[r2SCAN meta-GGA] ThRh2B2C in I4/mmm: average volume per atom = 12.7 Å³/atom
[r2SCAN meta-GGA] NaCl-type HfC: average volume per atom = 12.5 Å³/atom
[DFT (PBE)] cubic PtBe in Pm-3m: average volume per atom = 11.5 Å³/atom
[DFT (PBE)] Zr2Bi2P in P-3m1: average volume per atom = 26.2 Å³/atom
[r2SCAN meta-GGA] orthorhombic CaZrO3 in Pnma: average volume per atom = 12.9 Å³/atom; vs experiment: volume = 12.87 Å³/atom (diffraction)
[r2SCAN meta-GGA] tetragonal Y4Ti3WSi4 in P-42m: average volume per atom = 20.2 Å³/atom
[r2SCAN meta-GGA] BaPt2Si2 in I4/mmm: average volume per atom = 21.7 Å³/atom
[r²SCAN+rVV10] CsNO2 in Imm2: average volume per atom = 24.5 Å³/atom
[r2SCAN meta-GGA] hexagonal YGaO3 in P6_3cm: average volume per atom = 12.3 Å³/atom
[r2SCAN meta-GGA] tetragonal CaTiN2 in P4/nmm: average volume per atom = 13.4 Å³/atom; vs experiment: CaTiN2 (Pmmn): volume = 13.41 Å³/atom (293 K, diffraction)
[r²SCAN+rVV10] monoclinic MgW2S7 in C2: average volume per atom = 28.0 Å³/atom
[r2SCAN meta-GGA] tetragonal PrRhGe in P4/nmm: average volume per atom = 21.2 Å³/atom
[DFT (PBE)] tetragonal La2Ru2Ag in I4/mmm: average volume per atom = 24.9 Å³/atom
[DFT (PBEsol)] trigonal Cr3TcRu5Ge3 in P3m1: average volume per atom = 13.1 Å³/atom
[r²SCAN+rVV10] orthorhombic Cs2Ag2IBr3 in Pmma: average volume per atom = 34.3 Å³/atom
[r2SCAN meta-GGA] monoclinic K7Bi9O24 in Pm: average volume per atom = 14.8 Å³/atom